orthorhombic ordered Ta0.5Nb0.5P (space group Imm2, #44), +0.5% strain applied along the [100] axis by PBEsol -> strain energy 0.284 meV per atom, σ (uniaxial, tension positive) 1.041 GPa
L12 Fe3Pt by PBE -> crystallographic density D_x 11.55 g cm⁻³, mean nearest-neighbour distance 2.642 Å, lattice parameter a 3.736 Å, average distance from the Pt site to its 12 nearest neighbors 2.642 Å [experimental value: a = 3.75 Å (L12 cubic, 300 K)]
trigonal YScAlN3 (space group P3m1, #156), -2.4% strain applied along the [1-100] axis by PET-OMAD-S (machine-learned potential) -> cell volume per atom 11.1 Å^3/atom
C15 ScAl2 by LDA -> Poisson's ratio (Hill) 0.181, longitudinal wave speed c_L in a polycrystal 7.979 km/s, transverse wave speed c_T in a polycrystalline solid 4.981 km/s, Debye temperature from elastic constants 635.2 K
AgCuAl4 (space group I422) by LDA -> cell volume per atom 15.5 Å^3/atom
L12-ordered CoNi3 by PBEsol -> bulk modulus K 228 GPa
monoclinic CoPtSi2 (space group P2_1, #4) by WC -> DOS within ~0.2 eV of E_F 0.403 states/eV per atom
SnAlGe2 (space group Pmm2) by PBE -> DOS within ~0.2 eV of E_F 0.391 states/eV per atom, mean Fermi velocity ⟨v_F⟩ 9.579 10⁵ m/s
tetragonal ordered Zr0.5Ti0.5O2 (space group P-4m2, #115), pressurized to 20 GPa by TPSS -> m_h* (harmonic average over directions) 1.125 m₀
tetragonal WTaC2 (space group P4/mmm, #123), lattice parameters set to NbTaC2 values by MACE-MPA-0 (machine-learned potential) -> bulk modulus K 293 GPa
tetragonal HfZn2Ge (space group P4/mmm, #123) by PBEsol -> DOS within ~0.2 eV of E_F 0.358 states/eV per atom, mean Fermi velocity ⟨v_F⟩ 7.284 10⁵ m/s
hexagonal Ni2In (space group P6_3/mmc, #194) by MACE-MPA-0 (machine-learned potential) -> cell volume per atom 14.1 Å^3/atom [experimental value: volume 13.56 Å³/atom (diffraction)]